## ordered Sn0.5Si0.5O2 (C2, No. 5)
PBE results
energy of formation: -2.0 eV per atom

## Sc6AlIn3N10 (Pm, No. 6)
PBEsol results
energy of formation: -1.3 eV per atom

## La3Sn7 (Cmmm, No. 65)
PW91 results
remark: doubtful: it includes the strain energy of another functional's geometry
energy of formation: -0.6 eV per atom

## ZrCuSn2 (P4/nmm, No. 129)
vdW-DF-C09 results
remark: doubtful: it includes the strain energy of another functional's geometry
energy of formation: -0.4 eV per atom

## Hf3Ti2CN4 (R3m, No. 160)
PBE results
energy of formation: -1.6 eV per atom

## BaSn (Cmcm, No. 63)
PBEsol results
energy of formation: -0.7 eV per atom

## SrLa (P-6m2, No. 187)
SCAN results
remark: doubtful: it includes the strain energy of another functional's geometry
energy of formation: 0.2 eV per atom

## In6Se5S (Cm, No. 8), two-dimensional crystal, layer count 1
PET-OMat-S+D3(BJ) (machine-learned potential) results
energy of formation: -0.4 eV per atom

## Ir3RuRh6Ni2Al12 (Fmm2)
optB86b-vdW results
remark: doubtful: it includes the strain energy of another functional's geometry
energy of formation: -0.9 eV per atom

## GaAlAs2 (Pmn21)
SCAN results
remark: doubtful: it includes the strain energy of another functional's geometry
energy of formation: -0.5 eV per atom

## InAl2As2P (P3m1)
PET-OMat-S (machine-learned potential) results
energy of formation: -0.4 eV per atom

## SnPtS4, two-dimensional crystal
r2SCAN results
energy of formation: -0.5 eV per atom

## monoclinic InGaO3 (C2/m, No. 12)
LAK results
remark: doubtful: it includes the strain energy of another functional's geometry
energy of formation: -2.1 eV per atom

## α-PtO2 (P6_3mc, No. 186)
LDA results
remark: doubtful: it includes the strain energy of another functional's geometry
energy of formation: -0.8 eV per atom
experiment: PtO2 (phase not stated): formation enthalpy -133.98 kJ/mol (298 K)

## BiScInSbTe6, two-dimensional crystal
PET-MAD-S 1.6 (machine-learned potential) results
energy of formation: -0.6 eV per atom

## MgHfO3 (R-3, No. 148)
LDA results
energy of formation: -3.6 eV per atom

## YInSc4AlN7 (Imm2, No. 44)
PET-OMat-S (machine-learned potential) results
energy of formation: -1.4 eV per atom

## Ga2SeS (P63mc), sheet, 1 layer
PBE results
remark: doubtful: it includes the strain energy of another functional's geometry
energy of formation: -0.6 eV per atom

## Tl6Al5GaS3Se9 (P31m, No. 157)
PBE+D4 results
remark: doubtful: it includes the strain energy of another functional's geometry
energy of formation: -0.4 eV per atom

## Mg2InSn (Cmmm, No. 65)
PET-OMat-S (machine-learned potential) results
energy of formation: -0.1 eV per atom

## delta-AuSn (P63/mmc)
PBE+D3(BJ) results
remark: doubtful: it includes the strain energy of another functional's geometry
energy of formation: -0.2 eV per atom
experiment: formation enthalpy -30.51 kJ/mol, or -0.1581 eV/atom (273 K, liquid-metal solution calorimetry)

## In3P2As (Pm)
PBEsol results
energy of formation: -0.2 eV per atom

## InGaAl2O6 (R3)
MACE-MPA-0 (machine-learned potential) results
energy of formation: -2.5 eV per atom

## MnSnH3 (Cmcm, No. 63), two-dimensional crystal, layer count 1
MACE-MPA-0 (machine-learned potential) results
remark: doubtful: it includes the strain energy of another functional's geometry
energy of formation: 0.2 eV per atom